With DFT (r2SCAN), we obtain for the monoclinic La₃Pt₄In₇ (001) surface (C2/m) a r2SCAN molecular adsorption energy of H₂O of -0.96 eV.
Calculations on the rhombohedral ScFeCo₂ (10-11) surface (R-3m) with DFT (r2SCAN) yield a surface energy σ of 2.20 J/m2.
Calculations on NdBiAl2O6 (R3) with hybrid DFT (HSE06) (remark: 4f moments left out) yield a net magnetic moment μ of 0.00 μ_B/atom.
With the study of doping limits (r²SCAN, against HSE06's band edges), we obtain for CuAu-ordered CuInTe₂ (P-4m2) a p-type Fermi level limit above E_v of -0.21 eV and an n-type doping limit (E_CBM − E_F) of 0.029 eV.
Calculations on orthorhombic CaCu₆In₆ (Immm) with DFT (r2SCAN) yield a shear modulus G of 48 GPa and an elastic modulus (E) of 122 GPa.
Calculations on Cs2MgSnTe4 (I-42m) with the study of doping limits (r²SCAN+rVV10, against HSE06's band edges) yield an n-type doping limit (E_CBM − E_F) of 0.113 eV.
Calculations on wurtzite ZnTe with DD-r²SCANH with spin-orbit coupling yield a calculated bandgap of 2.33 eV. When ZnTe (P63mc) is measured, the band gap is 2.3 eV (nanostructure, micro-photoluminescence of single nanowires at room temperature).
Calculations on a substitutional Fe impurity at the Si site (Fe_Si) in sillenite Bi₁₂SiO₂₀ with r²SCAN, against HSE06's band edges yield a defect donor level below the conduction band edge of 2.35 eV, a defect acceptor level above the valence band edge of 1.26 eV and a deepest defect energy level (above the VBM or below the CBM, whichever is closer) of 1.26 eV.
Calculations on orthorhombic SrPbSiO₄ (P2₁2₁2₁) with DFT (r2SCAN) yield a bulk elastic modulus of 72 GPa.
Calculations on tetragonal Cd₂GeSiAs₄ (I-4) with hybrid DFT (HSE06) yield a calculated min. direct gap of 1.01 eV and a calculated band-gap energy (incl. SOC) of 0.96 eV.
With a fit to the RPA's screening (on r²SCAN's bands), we obtain for orthorhombic Cs₂AgNbS₄ (Fddd) an inverse screening length of 1.20 Å⁻¹.
Calculations on trigonal Li₇In₂ (P-3m1) with DFT (r2SCAN) yield a bulk elastic modulus of 24 GPa.
With DFT (r2SCAN), we obtain for the (31-2) surface of Mg5Au4Ge (C2/m) a workfunction of 4.07 eV.
With DFT (r2SCAN), we obtain for Mg3HfCu8 (P3m1) an average formation energy E_f for a vacancy set of 1.15 eV.
Calculations on orthorhombic CdP₂ (Pna2₁) with HSE06+D3 yield a net magnetic moment μ of 0.00 μ_B/atom.
Calculations on a single hydrogen impurity atom in zeta-Mn₂N with DFT (r2SCAN) yield a solution energy of H on the N site of 0.04 eV, a heat of solution of hydrogen on the nitrogen sublattice at the solubility limit of 0.10 eV and a relaxation volume of H on the N site of -2.5 Å³.